Calculated properties

Compound	Symmetry	Case	experiment	Method	Remark	Result
MnPtAl	P63/mmc	(0001) surface	-	DFT (r2SCAN)	-	γ_surf 1.45 J/m²
Ti3Cu4Al2	P-3m1	(11-21) surface	-	DFT (r2SCAN)	-	γ_surf 2.00 J/m²
copper selenophosphate	I-42m, No. 121	-	-	DFT (r2SCAN)	-	B_0 72 GPa
Tl4Au6Se5	P-62c, No. 190	-	-	r2SCANh	-	magnetic moment 0.00 μ_B/atom
rock-salt scandium monophosphide	-	-	density = 3.365 g/cm³ (NaCl type, powder, x-ray density), cohesive energy = 1062 kJ/mol (heats of formation)	DFT (r2SCAN)	-	mass density 3.35 g/cm^3; E_compound − E_competing phases -267 meV per atom; E_coh per atom 5.40 eV/atom; DOS at the Fermi level 0.10 per eV per atom
Na2UTiO6	R3	-	-	hybrid DFT (HSE06)	-	computed minimum direct band gap 4.10 eV
ordered Ta0.5Nb1.5Se	C2/m, No. 12	-	-	DFT (r2SCAN)	-	B_0 132 GPa
La2(CN2)3	C2/c, No. 15	-	-	DD-r2SCANH with spin-orbit coupling	-	computed band-gap energy 4.80 eV
Zn8Ge4Si4BiP15	P1, No. 1	(1 -2 0) slab	-	DFT (r2SCAN)	may be polar	γ_surf 0.95 J/m²
RbSb	P2_1/c, No. 14	(1 0 0) slab	-	r2SCAN+rVV10	-	E_vac − E_VBM 2.57 eV
Rh3Pt	I4/mmm, No. 139	-	-	DFT (r2SCAN)	-	volume per atom 14.1 Å^3/atom
Nb5Se	Cmmm, No. 65	non-spin-polarized	-	DFT (r2SCAN)	-	volume per atom 17.5 Å^3/atom
Fe5Al2Si	I4/mmm, No. 139	-	-	DFT (r2SCAN)	-	mass density 6.17 g/cm^3; E_compound − E_competing phases 55 meV per atom; E_coh per atom 4.59 eV/atom; DOS at the Fermi level 0.58 per eV per atom
VSbO5	P2_12_12_1, No. 19	-	-	r2SCAN+U	-	formation energy per atom -1.94 eV/atom
Ti8O	P-3m1	-	-	DFT (r2SCAN)	-	B_0 132 GPa
Sb2F7	P21/m	interstitial Bi	-	the study of a defect in DD-RSH-CAM (on r2SCAN+rVV10's structures)	-	DD-RSH-CAM donor ionization energy 2.77 eV; DD-RSH-CAM acceptor ionisation energy of the defect, measured from the valence band edge 4.92 eV; depth of the deepest CTL from the closest band edge (DD-RSH-CAM functional) 3.71 eV
ordered Mg0.8Cd0.2Te	P3m1, No. 156	-	-	DFT (r2SCAN)	-	shear modulus of elasticity 13 GPa; Young's modulus 36 GPa
barium pentatitanate	P2_1/c, No. 14	(0 1 1) slab	-	DFT (r2SCAN)	-	γ_surf 0.86 J/m²
Ni4Cu5	I4/mmm	-	-	DFT (r2SCAN)	-	B_0 184 GPa
DyPd5Ge	P4/mmm, No. 123	-	-	RPBE	-	energy of sulfur adsorption with the revised Perdew–Burke–Ernzerhof (RPBE) functional -1.391 eV
LaRu2Si2N	I4/mmm, No. 139	-	-	DFT (r2SCAN)	-	volume per atom 16.0 Å^3/atom
CsAlO2	Fd-3m	neutral O vacancy, O-rich	-	hybrid DFT (HSE06)	-	formation energy E_f 6.43 eV
orthorhombic silver indium disulfide	-	-	volume = 24.22 Å³/atom (diffraction)	DFT (r2SCAN)	-	volume per atom 24.6 Å^3/atom
B2 VTc	-	-	-	RPA on RPBE's orbitals, for r2SCAN's lowest face	-	γ_RPA 3.43 J/m²